Simulation summary

| Formula | Space group | Case | Theory | Remark | Result | expt. |
|---|---|---|---|---|---|---|
| rhombohedral GeSe | R3m | - | rSCAN | doubtful: it relaxed to a cell whose proportions differ from the given one's by over 8% | mean atomic volume 24 A^3/atom | GeSe (Pnma): volume 22.57 Å³/atom (diffraction) |
| Li4V2Ga | #55 | - | PBE | - | mean atomic volume 18 A^3/atom | - |
| monoclinic GaAlO3 | #12 | +5.4% shear strain between [001] and [010] | PBEsol | doubtful | direction-averaged hole mass m_h (harmonic mean) 4.149 m₀ | - |
| Ga5InN6 | #146 | - | PBEsol | - | mean atomic volume 12 A^3/atom | - |
| Pb2TiSnO6 | #38 | - | GW (G0W0 from PBE) | - | calculated bandgap energy 3.2 eV | - |
| CuCrWS4 | #10 | - | PBE | - | DOS near E_F (about ±0.2 eV) 0.326 states/eV per atom; spin polarisation in the vicinity of the Fermi level -34.92 %; maximum atom-resolved spin moment 2.261 μB | - |
| Y3Pd4 | #148 | at 2 GPa | r2SCAN | - | mean atomic volume 20 A^3/atom | - |
| HgZn3S3Te | #8 | -0.75% uniaxial strain along [001] | r2SCAN | - | mean atomic volume 23 A^3/atom | - |
| B2NSb | #160 | - | PBEsol | - | ΔH_f 0.7 eV atom⁻¹ | - |
| InHgS | #123 | - | PET-MAD-S 1.6 (machine-learned potential) | - | mean atomic volume 28 A^3/atom | - |
| Ga4PAs3 | #38 | +3% biaxial strain in the (001) plane, other dimensions held | GFN1-xTB (tight binding) | - | lowest optical phonon frequency at Γ (imaginary shown as negative) 55.02 cm^-1 | - |
| GaSb | Fm-3m | - | PBEsol | - | ΔH_f 0.0 eV atom⁻¹ | GaSb (zincblende, F-43m): formation enthalpy -44 kJ/mol (298 K) |
| Ga2ScBN4 | #187 | - | RPBE | doubtful: it includes the strain energy of another functional's geometry | ΔH_f 0.1 eV atom⁻¹ | - |
| MgVPCl | P4/mmm | - | LDA (VWN) | - | magnetization M 0.0 μB per atom | - |
| Ga4TeSe3 | #156 | -2.25% uniaxial strain along [1-100], other dimensions held | PET-OMAD-S+D3(BJ) (machine-learned potential) | - | energy difference ΔE with respect to the unstrained lattice 3.483 meV atom⁻¹; uniaxial stress (tension positive) -2.121 GPa | - |
| CdZn5S6 | #160 | +1% uniaxial strain along [0001] | MACE-MPA-0 (machine-learned potential) | - | mean atomic volume 21 A^3/atom | - |
| BiTaO4 | Cmmm | - | PBE | - | mean atomic volume 15 A^3/atom | BiTaO4 (Pnna): volume 13.72 Å³/atom (diffraction) |
| WNbP2Cl2 | #187 | - | PBE | - | DOS near E_F (about ±0.2 eV) 0.548 states/eV per atom | - |
| PdNi | #164 | -3% biaxial strain in the (0001) plane | PBE | - | magnetization M 0.5 μB per atom | - |
| Na2MnZnF6 | #123 | - | r2SCAN | - | maximum atom-resolved spin moment 4.580 μB | - |
| WAl3N4 | P-6m2 | on the lattice of WMo3N4 | PBE | - | nearest-neighbor distance averaged over all atoms 2.069 angstrom; avg. NN distance at the Al site (6 neighbors) 2.216 angstrom | - |
| PTaF8 | #65 | at 1.5 GPa | PBE+D3(BJ) | - | lattice parameter a 5.801 angstrom; b lattice parameter 7.313 angstrom; lattice parameter c 6.713 angstrom; mass per unit volume 4.244 g/cm³; nearest-neighbor distance averaged over all atoms 1.849 angstrom; avg. NN distance at the P site (6 neighbors) 2.082 angstrom | - |
| SrZn2Sb2 | #164 | - | PBE | - | DOS near E_F (about ±0.2 eV) 0.040 states/eV per atom | - |
| Cu3NbSe2S2 | #35 | +1% biaxial strain in the (001) plane, other dimensions held | LDA | - | average electron effective mass 1.07 m₀ | - |
| Mo3Se4 | - | sheet | SCAN | - | DOS near E_F (about ±0.2 eV) 0.528 states/eV per atom | - |
| Ru3NiGe6 | #116 | - | PBE | - | mean atomic volume 15 A^3/atom | - |
| ReMoO6 | #99 | - | PBE | doubtful | DOS near E_F (about ±0.4 eV) 0.161 states/eV per atom | - |
| CoPdSi2 | #4 | - | PET-OMat-S (machine-learned potential) | - | G_H 52.94 GPa; modulus of elasticity (Hill average) 144.8 GPa; Voigt-Reuss-Hill Poisson ratio ν_VRH 0.367; longitudinal wave velocity of the polycrystalline aggregate 5.880 km s⁻¹; transverse sound velocity v_t of the polycrystalline aggregate 2.692 km s⁻¹; Debye temperature from elastic constants 388.2 K | - |
| Ti3VO8 | #115 | - | LDA+U | - | magnetization M 0.1 μB per atom | - |
| RuCoSi4 | #166 | - | LDA | - | DOS near E_F (about ±0.2 eV) 0.352 states/eV per atom | - |
| KNaLi2Se2 | #99 | -1% biaxial strain in the (001) plane | PBE | - | lattice parameter a 4.322 angstrom; lattice parameter c 7.321 angstrom; mass per unit volume 2.841 g/cm³; nearest-neighbor distance averaged over all atoms 2.797 angstrom; minimum distance from Na to its nearest neighbors 3.159 angstrom | - |
| SnGeSe2 | R-3m | -1% biaxial strain in the (0001) plane | PBE | - | energy difference ΔE with respect to the unstrained lattice 1.432 meV atom⁻¹; mean biaxial stress (tension positive) -0.911 GPa | - |